We ran r²SCAN on Zn2Pt3 [R-3m, no. 166] and found that its cell volume per atom is 15 A^3/atom. We ran PET-OMat-S (machine-learned potential) on Ni2AgS4 [P2/m] (-2.4% biaxial strain in the (001) plane) and found that its cell volume per atom is 17 A^3/atom. When Lu2ZnNi2 [Immm, no. 71] is calculated with HSE06, the cell volume per atom is 18 A^3/atom. We ran HSE06 on B5PAs3Sb [R3m, no. 160] (biaxial ε_∥ = +2%, (10-10) plane) and found that its cell volume per atom is 14 A^3/atom. When C4H9NO2Se [P-1, no. 2] (at a pressure of 6 GPa) is calculated with PET-OMat-S+D3(BJ) (machine-learned potential), the cell volume per atom is 7 A^3/atom. When Ta2MoWSi2C6 [Cm, no. 8] (biaxial ε_∥ = -1.2%, (001) plane) is calculated with r²SCAN, the cell volume per atom is 12 A^3/atom. We ran r²SCAN on SrCa3Pt2Pd [R-3m, no. 166] (R-3m-ordered, unlike-pair fraction 50%) and found that its cell volume per atom is 25 A^3/atom. When AgGaTe2 [F-43m, no. 216] is calculated with r²SCAN, the cell volume per atom is 31 A^3/atom. In the lab, AgGaTe2 (I-42d) shows a volume of 29.51 Å³/atom (diffraction). We ran HSE06 on Mg5Ir6Al [Immm, no. 71] and found that its cell volume per atom is 14 A^3/atom. We ran PBEsol on Mn3FeZn12 [Im-3m, no. 229] and found that its cell volume per atom is 13 A^3/atom. When Bi2CN2O2 [P-3m1, no. 164] (biaxial ε_∥ = +1.2%, (10-10) plane) is calculated with PBEsol, the cell volume per atom is 16 A^3/atom. When Hf2IrPdSi2 [Pmn2_1, no. 31] is calculated with PET-OMat-S (machine-learned potential), the cell volume per atom is 16 A^3/atom. We ran r²SCAN on In3AlN2P2 [Pmm2, no. 25] and found that its cell volume per atom is 19 A^3/atom. We ran r2SCAN+D3(BJ) on wurtzite ZnS [P63mc] and found that its cell volume per atom is 19 A^3/atom. As measured, it has a volume of 19.81 Å³/atom (diffraction). We ran AM05 on NaCl-type ScP and found that its cell volume per atom is 18 A^3/atom. Experimentally, it has a volume of 18.74 Å³/atom (diffraction). We ran vdW-DF2 on spinel Ni2GeO4 (ε_[110] = -1.5%, uniaxial) and found that its cell volume per atom is 11 A^3/atom.